DFT results

With PBE, we obtain for the neutral O vacancy (V<sub>O</sub>) (next to 1 Ge and 2 Si) in GeSiO<sub>4</sub> (P2<sub>1</sub>/c) (36 atoms per supercell) a mean outward shift of the defect site's first shell of neighbours of -0.023 Å and a largest shift of a host atom of 0.314 Å. Calculations on the (010) surface of hafnium titanate (HfTiO<sub>4</sub>) (Pc) (t<sub>film</sub> = 10.5 Å) with PBEsol yield an ionization energy of 7.93 eV. Calculations on HfSn<sub>2</sub>N<sub>4</sub> (P2<sub>1</sub>/m) with SCAN yield a volume of 16.3 Å³ per atom. Calculations on a neutral Hf antisite on the Cd site (Hf<sub>Cd</sub>) in cadmium hafnate (CdHfO<sub>3</sub>) (R32) (30-site supercell, all Δμ = 0 relative to the elemental phases) with PBE (remark: doubtful) yield a formation energy of -3.56 eV. Calculations on the neutral As vacancy (V<sub>As</sub>) in Ca<sub>2</sub>AuAs (Immm) (biaxially strained by -3% in the (110) plane (ordered-cell indices), supercell of 32 atoms, chemical potentials of the pure elements) with PBEsol yield a formation energy of 2.44 eV. With PBE0@PBE, we obtain for the (001) surface of RuTe2 (Pa-3) (6.5 Å film) a theoretical smallest direct gap of 1.622 eV. With PBE, we obtain for Ga<sub>3</sub>PAs<sub>2</sub> (Cm) a mean distance from P to its 4 nearest neighbours of 2.411 Å. With LDA (VWN), we obtain for a sheet of In2SeS (R3m) (1 layer) a theoretical smallest direct gap of 1.642 eV. With r²SCAN, we obtain for the (010) surface of Mo2NiB2 (Immm) (9.0 Å film) (remark: doubtful: it includes the strain energy of another functional's geometry) a surface energy of 3.17 J/m². With r²SCAN, we obtain for rock-salt SnTe (Fm-3m) a volume of 32.3 Å³ per atom. Measurements on it find a volume of 31.45 Å³/atom (diffraction). Calculations on the (100) surface of γ-TiCu (P4/nmm) (9.4 Å film) with SCAN yield a work function of 3.65 eV. With CHGNet 0.3.0 (machine-learned potential), we obtain for MoW3O12 (Im-3m) a shear modulus (Hill average) of 92.78 GPa, a Young's modulus (Hill average) of 239.2 GPa, a highest zone-centre vibration of the computed cell of 984.0 cm⁻¹, a Poisson's ratio (Hill average) of 0.289, a longitudinal speed of sound in a polycrystal of 7.183 km/s and a transverse speed of sound in a polycrystal of 3.913 km/s. Calculations on P substituting for Te (next to 3 Sb) in BiSbTe3 (C2/m) (1 in 18) with PBE+D3(BJ) yield a lattice constant a of 7.418 Å, a lattice constant b of 4.279 Å, a lattice constant c of 20.11 Å, a mean distance from the doped site to its 3 nearest neighbours of 2.658 Å and a change in volume per atom of -2.346 %. With PBE, we obtain for the (001) surface of FeCo<sub>2</sub>Se<sub>4</sub> (C2/m) (t<sub>film</sub> = 10.7 Å) a mean distance to the nearest neighbour of 2.270 Å, a distance between the film's outermost nuclei of 9.723 Å and a shortest distance between two atoms of 2.203 Å. With PBE+D3(BJ), we obtain for a Fe-for-Mo substitution (Fe<sub>Mo</sub>) in NbMoS<sub>4</sub> (P-6m2) (site fraction 1/4) a density of states within about 0.4 eV of the Fermi level of 0.510 states/eV per atom, a spin polarisation near the Fermi level of 9.85 %, a net spin moment of the cell of 1.563 μB and a largest spin moment on one atom of 1.225 μB. Calculations on the (001) surface of rock-salt caesium bromide (t<sub>film</sub> = 7.2 Å) with r²SCAN yield an electron affinity of 0.85 eV. With HSE06@PBE, we obtain for the (001) surface of magnesium ditantalate (MgTa<sub>2</sub>O<sub>6</sub>) (P4<sub>2</sub>/mnm) (t<sub>film</sub> = 13.8 Å) a theoretical smallest direct gap of 4.692 eV. Experiment gives MgTa2O6 (P42/mnm) an optical gap of 4.28 eV (at an unstated temperature, from the absorption edge in transmission, on a single crystal). Calculations on a Sr-for-Na substitution (Sr<sub>Na</sub>) in NaBaPdH<sub>3</sub> (P6<sub>3</sub>/mmc) (site fraction 1/6) with PBE yield a net spin moment of the cell of 0.999 μB and a largest spin moment on one atom of 0.059 μB. Calculations on the (010) surface of ZrTiSi4 (Amm2) (5.4 Å film) with PBE (remark: doubtful: it includes the strain energy of another functional's geometry) yield a surface energy of 2.03 J/m². Calculations on the (100) surface of LaCuSbO (P4/nmm) (t<sub>film</sub> = 8.2 Å) with PBE yield a mean distance to the nearest neighbour of 2.407 Å, a distance between the film's outermost nuclei of 6.058 Å and a shortest distance between two atoms of 2.274 Å. Calculations on a P-for-C substitution (P<sub>C</sub>) in Hf<sub>4</sub>C<sub>3</sub>N (Pm-3m) (site fraction 1/12) with PET-OMat-S (machine-learned potential) yield a substitution energy of 1.20 eV. Calculations on the (11-20) surface of zirconium sulfocarbide MAX phase (P6<sub>3</sub>/mmc) (t<sub>film</sub> = 5.1 Å) with SevenNet-l3i5 (machine-learned potential) yield a surface energy of 1.71 J/m². Calculations on Hf<sub>4</sub>CN<sub>3</sub> (Pm-3m) with LDA yield a transverse speed of sound in a polycrystal of 3.709 km/s and an elastic Debye temperature of 544.8 K. With PBEsol, we obtain for the (010) surface of Mg<sub>3</sub>Zn<sub>2</sub>O<sub>5</sub> (Immm) (t<sub>film</sub> = 8.5 Å) an ionization energy of 5.19 eV. With r²SCAN, we obtain for rock-salt ZrC (Fm-3m) a density of states within about 0.4 eV of the Fermi level of 0.140 states/eV per atom, a shear modulus (Hill average) of 171.4 GPa, a Young's modulus (Hill average) of 412.2 GPa, an elastic constant C11 of 471.6 GPa, an elastic constant C12 of 110.4 GPa and an elastic constant C44 of 165.5 GPa. In experiments on it, the shear modulus is 173 GPa (298 K), the Young's modulus is 400 GPa (B1), the C11 is 470 GPa (rock salt (B1)), the C12 is 98.7 GPa (cubic, single crystal, 298 K) and the C44 is 159.3 GPa (single crystal, 298 K, carbon-deficient, ZrC0.89 to ZrC0.94). Calculations on Cd<sub>4</sub>SeS<sub>3</sub> (P-43m) with r²SCAN yield a volume of 26.3 Å³ per atom. With PBE, we obtain for the (11-20) surface of RbBa2PCl2 (P-6m2) (6.7 Å film) (remark: doubtful: it includes the strain energy of another functional's geometry) a surface energy of 0.44 J/m². With r²SCAN, we obtain for the (001) surface of clinocervantite (antimony dioxide) (t<sub>film</sub> = 14.3 Å) a surface energy of 1.80 J/m². Calculations on CdZnTe<sub>2</sub> (R3m) with MACE-MPA-0 (machine-learned potential) yield a volume of 33.2 Å³ per atom. Calculations on Ga substituting for Cd (site 2 of 2) in CdZn2O3 (P3m1) (1 in 6) with PBEsol (remark: doubtful) yield a substitution energy of -2.76 eV. Calculations on the (11-20) surface of Mg<sub>3</sub>STe<sub>2</sub> (P3m1) (t<sub>film</sub> = 8.7 Å) with PBEsol yield a mean distance to the nearest neighbour of 2.570 Å, a distance between the film's outermost nuclei of 7.348 Å and a shortest distance between two atoms of 2.366 Å. With PBEsol, we obtain for the (101) surface of HfTaO4 (P4/mmm) (8.6 Å film) a density of states within about 0.2 eV of the Fermi level of 0.694 states/eV per atom.